DFT results

tetragonal LiZn2GaS4 (I-42m); PBEsol+D3; hole mass (harmonic mean over directions): 0.525 m_e
trigonal TlCdCrBr6 (P312); mTASK; largest spin moment on one atom: 3.363 μB
orthorhombic PtPdHgIn (Pmmm); optPBE-vdW; volume: 18 Å³ per atom
LaLi3Al2 (P6/mmm); DFT (PBEsol); volume: 20 Å³ per atom
monoclinic TlNbO4 (P2/c), on the lattice of InNbO4; vdW-DF2 (remark: doubtful); hole mass (harmonic mean over directions): 1.474 m_e
rhombohedral Mg3CrO6 (R3); DFT (PBEsol); computed smallest direct gap: 0.982 eV
tetragonal Nb5Te2 (I4/mmm), -2% biaxial strain in the (001) plane; MS0; density of states within about 0.2 eV of the Fermi level: 0.855 states/eV per atom
cubic YAgCuIn (F-43m); HSE06 hybrid DFT; computed band gap: 0.0 eV
monoclinic ZnIn2SnN4 (Pm); PET-OMAD-S (machine-learned potential); energy of formation: 0.0 eV per atom
wolframite indium tantalate (P2/c), +2.25% shear strain between [100] and [010]; DFT (PBEsol); energy relative to the unstrained cell: 1.412 meV/atom; shear stress: 1.660 GPa
rhombohedral TiZrCN (R3m), -2.4% uniaxial strain along [1-100], other dimensions held; DFT (PBEsol); density of states within about 0.2 eV of the Fermi level: 0.294 states/eV per atom; mean Fermi velocity: 6.747 10⁵ m/s; energy relative to the unstrained cell: 10.20 meV/atom; uniaxial stress, positive in tension: -12.64 GPa
monoclinic LiIn2S3I (Cm); HSE06 hybrid DFT (remark: doubtful); hole mass (harmonic mean over directions): 0.960 m_e
rhombohedral Li2TeI6 (R-3); HSE06+D3; elastic constant C13: 2.89 GPa; elastic constant C33: 10.74 GPa; elastic constant C44: 2.65 GPa; Poisson's ratio (Hill average): 0.246
Au2ZnSnS4 (P-42c); HSE06 hybrid DFT; computed band gap: 0.4 eV
monoclinic Sn2TiTe2Se4 (C2/m); r2SCAN+rVV10; lattice constant a: 6.840 Å; lattice constant b: 11.55 Å; lattice constant c: 6.218 Å; density: 5.792 g/cm³; mean distance to the nearest neighbour: 2.663 Å; β of the conventional cell: 91.69 °
orthorhombic iron disilicide (FeSi2) (Cmce), -2% biaxial strain in the (010) plane; CHGNet 0.3.0+D3(BJ) (machine-learned potential); volume: 12 Å³ per atom [expt.: unstrained FeSi2 (Cmce): volume = 12.54 Å³/atom (diffraction)]
tetragonal RbMgP (P4/nmm); PET-OMAD-S (machine-learned potential); energy of formation: -0.6 eV per atom
monoclinic C5H5I3GaN (P21/c); DFT-LDA; hole mass (harmonic mean over directions): 2.731 m_e
orthorhombic Pt5Ge (Cmmm); DFT (PBEsol); volume: 15 Å³ per atom
orthorhombic RuCoCu2Al2 (Fmm2); vdW-DF; density of states within about 0.2 eV of the Fermi level: 0.771 states/eV per atom; spin polarisation near the Fermi level: -16.37 %; largest spin moment on one atom: 1.423 μB
FeSi-type ruthenium monosilicide (P213), +2.4% uniaxial strain along [110], other dimensions held; N12-SX; computed smallest direct gap: 0.910 eV [expt.: unstrained RuSi (P213): band gap = 0.26 eV (electrical transport)]
Cu5GaAl4 (P4/mmm); r2SCAN meta-GGA; density: 6.278 g/cm³; mean distance to the nearest neighbour: 2.575 Å; lattice constant a: 3.092 Å; lattice constant c: 13.71 Å; mean distance from the Cu site to its 8 nearest neighbours: 2.580 Å
rhombohedral FeCoF6 (R-3); DFT (PBEsol); lowest optical phonon at the zone centre (negative if imaginary): 89.61 cm⁻¹
Ge3Hg3Se5Te (C2/m); BLYP (remark: doubtful: it includes the strain energy of another functional's geometry); energy of formation: -0.1 eV per atom